formula & space group & system & method & result & experimental value \\
\hline
Hf₃Co₂Pt₂Si₅ & Pmm2 & - & r²SCAN & density of states within about 0.4 eV of the Fermi level 0.451 states/eV per atom & - \\
cubic CaSiO₃ perovskite & Pm-3m & - & N12 & mean electron effective mass 0.42 electron masses & - \\
PbHfO3 & R3c & - & PET-OMat-S (machine-learned potential) & volume 14.4 Å³ per atom & PbHfO3 (Pbam): volume 13.97 Å³/atom (diffraction) \\
CaFeTeO₆ & P312 & ++− spin pattern & TASK & largest spin moment on one atom 3.544 μB & - \\
MnFe₂PdNi₂ & P4mm & - & MACE-MPA-0 (machine-learned potential) & shear modulus (Hill average) 60.04 GPa; Young's modulus (Hill average) 157.3 GPa; elastic constant C11 214.8 GPa; elastic constant C12 47.74 GPa; elastic constant C13 141.7 GPa; elastic constant C33 219.0 GPa & - \\
Ba₂AlBiO₆ & I4/mmm & keeping the Sr₂AlBiO₆ lattice & B3PW91 & computed band gap 2.29 eV & - \\
CdZn₃S₃Se & P3m1 & - & WC & elastic constant C13 45.09 GPa; elastic constant C33 121.7 GPa; elastic constant C44 16.82 GPa; Poisson's ratio (Hill average) 0.349; longitudinal speed of sound in a polycrystal 4.599 km/s; transverse speed of sound in a polycrystal 2.216 km/s & - \\
Zr₃Nb₃Ir₂ & Pmm2 & under +1.12% shear between [100] and [001] & PBEsol & density of states within about 0.2 eV of the Fermi level 0.822 states/eV per atom; energy relative to the unstrained cell 0.348 meV/atom; shear stress 0.558 GPa & - \\